{"compound": "orthopyroxene-type MnGeO₃", "method": "PBE+U", "spin moment of Mn [μB]": 4.22, "experiment": "ordered moment 4.27 μB (orthorhombic, for Mn, 1.1 K, Mn II site)"}
{"compound": "skutterudite CoSb₃", "method": "BEEF-vdW", "volume [Å³ per atom]": 24.2, "experiment": "volume 23.05 Å³/atom (diffraction)"}
{"compound": "orthorhombic SrGa₂S₄", "space_group": "Fddd, No. 70", "method": "r2SCAN-L", "lattice constant a [Å]": 12.272, "lattice constant b [Å]": 20.570, "lattice constant c [Å]": 20.969, "experiment": "a = 12.222, b = 20.501, c = 20.843 Å (orthorhombic layered, single crystal, 293 K, Fddd setting, single-crystal XRD, on the paper's own axes)"}
{"compound": "bixbyite Dy₂O₃", "method": "DFT (r2SCAN)", "lattice constant a [Å]": 10.599, "experiment": "a = 10.665 Å (cubic C-type (bixbyite))"}
{"compound": "monoclinic CrF₂", "space_group": "P2₁/c, No. 14", "method": "DFT-PBE", "remark": "in its own antiferromagnetic order", "magnetic moment [μB per atom]": 0.00}
{"compound": "monoclinic Hg₂SO₄", "space_group": "P2/c, No. 13", "method": "MACE-MPA-0 (a learned potential that was trained on PBE), at its own relaxed structure and not DFT's", "volume [Å³ per atom]": 18.2, "experiment": "volume 16.61 Å³/atom (diffraction)"}
{"compound": "NaSc(SeO3)2", "space_group": "Pnma", "method": "RPBE", "formation energy [eV per atom]": -1.58}
{"compound": "cotunnite-type SnCl2", "space_group": "Pnma", "method": "optB86b-vdW", "lattice constant a [Å]": 7.712, "lattice constant b [Å]": 4.375, "lattice constant c [Å]": 9.203, "experiment": "a = 7.793, b = 4.43, c = 9.207 Å (diffraction, on the paper's own axes)"}